{"compound": "monoclinic Cd2ZnSTe2", "space_group": "Cm", "method": "Stillinger-Weber (force field)", "volume per atom [Å³/atom]": 28.8}
{"compound": "rhombohedral sodium tantalum oxide NaTaO3", "space_group": "R3c", "method": "CHGNet 0.3.0 (machine-learned potential)", "volume per atom [Å³/atom]": 12.2, "expt.": "NaTaO3 (Pnma): volume = 11.74 Å³/atom (diffraction)"}